## InN (indium(III) nitride), (11-20)-oriented surface, 7.1 Å thick
HSE06 results
calculated band gap: 1.30 eV
measured: bulk InN (wurtzite, P63mc): band gap 0.7 eV (298 K, approximate)

## CaAlAs (space group P3m1), (11-20)-oriented surface, 5.9 Å thick
LDA results
calculated band gap: 0.29 eV

## TiSi2O6 (space group C222)
LDA+U results
calculated band gap: 4.30 eV

## ordered W0.5Mo0.5STe (space group Cm), two-dimensional crystal, 2 layers thick
PBE+D3(BJ) results
calculated band gap: 0.00 eV

## PbCdSeTe (space group R3m)
LAK results
calculated band gap: 0.58 eV

## In2Ga3AlAs6 (space group Cm)
r²SCAN results
calculated band gap: 0.69 eV

## 6R-lead diiodide, two-dimensional crystal, 1L
r2SCAN+D3(BJ) results
calculated band gap: 3.01 eV
measured: PbI2 (P63mc): optical gap 2.58 eV (nanostructure, 3 layers, 3 nm, 4 K, exciton photoluminescence peak wavelength)

## TiSi (titanium monosilicide) (space group Cmmm), (010)-oriented surface, 12.6 Å thick
GGA-PBE results
calculated band gap: 0.00 eV
measured: bulk TiSi (Pnma): band gap 0 eV (metallic, no gap)

## L11 PtCu, (11-20)-oriented surface, 8.2 Å thick
r²SCAN results
calculated band gap: 0.00 eV

## GeBiSbTe4 (space group R3m)
SCAN results
calculated band gap: 0.33 eV
measured: GeBiSbTe4 (trigonal, R-3m): band gap 0.2 eV

## zinc-blende gallium(III) nitride, (110)-oriented surface, 6.4 Å thick
HSE06@PBE results
calculated band gap: 2.63 eV
measured: bulk GaN (zincblende, F-43m): band gap 3.28 eV

## MoAsI (space group R3m), two-dimensional crystal, 5 layers thick
LDA results
calculated band gap: 0.00 eV

## PtGe2 (platinum digermanide) (space group Pnnm), (010)-oriented surface, 6.2 Å thick
revPBE results
calculated band gap: 0.00 eV
measured: bulk PtGe2 (Pnnm): band gap 0 eV (metallic, no gap)

## Ga6Te2SSe3, sheet
HSE06 results
calculated band gap: 2.70 eV

## Ca3BN3 (space group P4/mmm)
GGA-PBEsol results
calculated band gap: 0.52 eV

## hcp Ag (space group P63/mmc), (0001) surface, 9.6 Å film
LDA results
calculated band gap: 0.00 eV
measured: bulk Ag (phase not stated): band gap 0 eV (a metal, no gap)

## marcasite-type iron diphosphide (space group Pnnm), (010)-oriented surface, 11.3 Å thick
r2SCAN+rVV10 results
remark: doubtful
calculated band gap: 0.33 eV
measured: bulk FeP2 (Pnnm): band gap 0.37 eV

## ordered CuGa0.5Al0.5O2 (space group P-3m1), (11-20)-oriented surface, 5.9 Å thick
GGA-PBEsol results
calculated band gap: 0.95 eV
measured: bulk CuGa0.5Al0.5O2 (alloy, R-3m): band gap 2.84 eV (optical absorption)

## gamma-phosphorus(V) nitride
HSE06 results
calculated band gap: 4.15 eV
measured: P3N5 (amorphous): optical gap 5.1 eV (film, approximate value)

## Te (space group Cmmm), (100) surface, 4.5 Å film
r²SCAN results
calculated band gap: 0.00 eV
measured: bulk Te (trigonal): band gap 0.33 eV (thermal gap)

## skippenite (Bi2Se2Te) (space group R-3m), two-dimensional crystal, 1L
GLLB-SC results
calculated band gap: 2.19 eV
measured: bulk Bi2Se2Te (alloy, R-3m): band gap 0.25 eV (ARPES at 10-80 K)

## SiO2 (silicon dioxide) (space group Pna2_1)
HSE06@PBE results
calculated band gap: 7.51 eV
measured: SiO2 (quartz, P3121): band gap 9.0 eV (approximate)

## wurtzite gallium(III) antimonide (space group P6_3mc), (11-20)-oriented surface, 8.6 Å thick
revPBE results
calculated band gap: 0.98 eV
measured: GaSb (P63mc): band gap 0.84 eV (nanostructure, monochromated valence EELS onset)

## ordered SnS0.2Se0.8 (space group R-3m), (11-20)-oriented surface, 4.2 Å thick
LDA results
calculated band gap: 1.16 eV